Computed values

## CsCl-type LaAg (space group Pm-3m)
HSE06 results
formation energy from the elements: -0.27 eV/atom

## hexagonal YGa2 (space group P6/mmm)
vdW-DF2 results
formation energy from the elements: -0.48 eV/atom
experiment: formation enthalpy -204.3 kJ/mol (powder, high-temperature direct synthesis calorimetry)

## spherocobaltite (CoCO3)
HSE06+D3 results
remark: D3 may have made this false
formation energy from the elements: -1.56 eV/atom
experiment: formation enthalpy -716 kJ/mol, or -1.48 eV/atom (hexagonal)

## olivine-type Cd2GeO4 (space group Pnma)
BEEF-vdW results
formation energy from the elements: -1.39 eV/atom

## antifluorite K2Se
r2SCAN+D3 results
formation energy from the elements: -1.32 eV/atom
experiment: formation enthalpy -394 kJ/mol (298 K, thermochemical tables)

## beta-Ag2MoO4
BLYP results
formation energy from the elements: -1.33 eV/atom
experiment: formation enthalpy -200.5 kcal/mol (298 K)

## tetragonal HfAg (space group P4/nmm)
HSE06 results
formation energy from the elements: -0.11 eV/atom

## hexagonal LaOs2 (space group P63/mmc)
PBE+D3 results
formation energy from the elements: -0.04 eV/atom

## hexagonal TiB2
HSE06+D3 results
formation energy from the elements: -1.25 eV/atom
experiment: formation enthalpy -321.9 kJ/mol, or -1.112 eV/atom (298 K, electromotive force)

## monoclinic NaH3Se2O6 (space group P21/c)
LAK results
formation energy from the elements: -1.11 eV/atom
experiment: formation enthalpy -1316.6 kJ/mol (single crystal, 298.15 K, solution/reaction calorimetry)

## rhombohedral AgTaO3 (space group R3c)
BEEF-vdW results
formation energy from the elements: -2.02 eV/atom

## hexagonal Mn2Mo3O8 (space group P63mc)
PBE0 results
formation energy from the elements: -2.00 eV/atom

## orthorhombic PrPt (space group Pnma)
B3LYP results
formation energy from the elements: -1.42 eV/atom
experiment: PrPt (Cmcm): formation enthalpy -206.9 kJ/mol (298 K, high temperature calorimetry)

## LaNi12B6 (space group Cmc21)
optB86b-vdW results
formation energy from the elements: -0.41 eV/atom

## YCo3B2 (space group P6/mmm)
optB86b-vdW results
formation energy from the elements: -0.53 eV/atom

## MnSO4 (space group Cmcm)
r2SCAN0 results
formation energy from the elements: -1.88 eV/atom
experiment: formation enthalpy -254.6 kcal/mol (298 K, evaluated from literature data)

## hexagonal La2O3
LDA results
formation energy from the elements: -3.72 eV/atom
experiment: formation enthalpy -1793.7 kJ/mol (A-type hexagonal)

## demicheleite-(Cl) (BiSCl)
LDA results
formation energy from the elements: -0.77 eV/atom
experiment: formation enthalpy -208 kJ/mol (give or take 0.023, at 298 K, from decomposition pressures)

## tetragonal Hf3Ge2 (space group P4/mbm)
B3LYP results
formation energy from the elements: -0.61 eV/atom

## C40 TaSi2 (space group P6422)
HSE06, corrected for spin-orbit coupling results
formation energy from the elements: -0.53 eV/atom
experiment: formation enthalpy -28.466 kcal/mol (298 K)

## pyrite-type PtSb2 (space group Pa-3)
LDA results
formation energy from the elements: -0.51 eV/atom
experiment: formation enthalpy -161 kJ/mol (at 298 K, by direct synthesis calorimetry)

## TiBr2 (space group P-3m1)
revPBE results
formation energy from the elements: -1.07 eV/atom
experiment: formation enthalpy -407 kJ/mol (298 K)

## cubic Laves phase ZrMo2
r2SCAN+rVV10 results
formation energy from the elements: -0.12 eV/atom
experiment: formation enthalpy -17.4 kJ/mol (powder, high-temperature direct synthesis calorimetry)

## CsCu2I3 (space group Cmcm)
optB86b-vdW results
formation energy from the elements: -0.63 eV/atom

## orthorhombic EuCdGeS4 (space group Ama2)
B3LYP results
formation energy from the elements: -1.12 eV/atom

## CsYZnSe3 (space group Cmcm)
PBE+D3 results
formation energy from the elements: -1.44 eV/atom

## CdCl2-type NiCl2
BEEF-vdW results
formation energy from the elements: -0.77 eV/atom
experiment: formation enthalpy -75.5 kcal/mol (298 K)

## chalcopyrite MgSiP2
optB86b-vdW results
formation energy from the elements: -0.45 eV/atom

## omeiite (OsAs2) (space group Pnnm)
MS2 results
formation energy from the elements: -0.26 eV/atom

## honeycomb Li2IrO3
vdW-DF3-opt2 results
formation energy from the elements: -1.54 eV/atom

## rocksalt YbSe
SCAN results
formation energy from the elements: -2.17 eV/atom
experiment: formation enthalpy -443.9 kJ/mol (298 K, mean of second and third law, EuSe thermal functions used, Knudsen weight loss)

## trigonal MnBr2 (space group P-3m1)
HSEsol results
formation energy from the elements: -1.33 eV/atom
experiment: formation enthalpy -92 kcal/mol (298 K, from Mn(s) and liquid Br2, evaluated from literature data)